Computed values

| compound | symmetry | case | method | remark | result | measured |
|---|---|---|---|---|---|---|
| CdSc2S4 | Aem2 | - | MACE-MPA-0 (machine-learned potential) | - | Hill shear modulus 8.91 GPa; Hill-averaged Young's modulus 23.85 GPa; maximum zone-centre vibrational frequency of the computational cell 362.3 cm^-1; configurational energy (I-4 ordering taken as zero) 18.91 meV per atom; ν (Hill average) 0.338; aggregate compressional wave velocity V_P 3.573 km/s | - |
| ordered Sc0.5Al0.5N | #187 | - | LDA | - | CBM effective mass 0.51 mₑ | - |
| NbTi2ZrSi8 | #6 | +2% uniaxial strain along [100] | r²SCAN | - | cell volume per atom 15 Å³/atom | - |
| V2SeO6 | P42/mnm | - | PBE+U | - | net magnetic moment μ 0.2 μ_B/atom | - |
| BiNaSe2 | #166 | - | GGA-PBEsol | - | heat of formation -0.7 eV atom⁻¹ | - |
| SnSc2NiO6 | #187 | - | CHGNet 0.3.0 (machine-learned potential) | without LO-TO splitting | highest-frequency Γ mode without LO–TO splitting 658 cm^-1 | - |
| 3C-SiC | - | at 5 GPa | GFN1-xTB (tight binding) | - | cell volume per atom 11 Å³/atom | SiC (F-43m) at ambient pressure: volume = 10.35 Å³/atom (diffraction) |
| Ni2MnFe3B6 | #38 | - | GGA-PBE | - | density of electronic states g(E) within roughly 0.4 eV on either side of the Fermi level 0.515 states/eV per atom; spin polarization near the Fermi level -22.78 %; maximum spin magnetic moment on a single atom 2.003 Bohr magnetons | - |
| ordered AlP0.5As0.5 | #160 | +1.5% uniaxial strain along [0001] | PBE+D3(BJ) | - | hole effective mass (harmonic mean over directions) 0.272 mₑ | - |
| CsCl-type ErZn | - | - | GGA-PBEsol | - | net magnetic moment μ 1.6 μ_B/atom | - |
| ordered Mg0.2Zn0.8O | #186 | - | rigid-ion Morse (force field) | - | softest optical mode frequency at q = 0 (negative if unstable) 33.93 cm^-1 | - |
| Zn2Mg2Si4P3N5 | #1 | - | GGA-PBE | - | hole effective mass (harmonic mean over directions) 1.867 mₑ | - |
| NiLi2H4 | #139 | - | MACE-MPA-0+D3(BJ) (machine-learned potential) | - | heat of formation -0.3 eV atom⁻¹ | - |
| C | #227 | - | AM05 | - | Hill shear modulus 517.0 GPa; Hill-averaged Young's modulus 1112 GPa; elastic modulus C11 1026 GPa; elastic modulus C12 140.7 GPa; elastic modulus C44 573.5 GPa | shear modulus = 536 GPa (diamond, Voigt average of single-crystal constants), Young's modulus = 1000 GPa (diamond), C11 = 1076 GPa (diamond, single crystal, 293 K, ultrasonic), C12 = 125 GPa (diamond, single crystal, 298 K, adiabatic), C44 = 577.4 GPa (cubic, 298 K) |
| rock-salt InSe | Fm-3m | - | PET-OMat-S (machine-learned potential) | doubtful: it includes the strain energy of another functional's geometry | total energy with respect to the R3m structure 85.51 meV per atom | - |
| NiCo2RuSi8 | #8 | - | PET-OMat-S (machine-learned potential) | - | bulk modulus 155 GPa | - |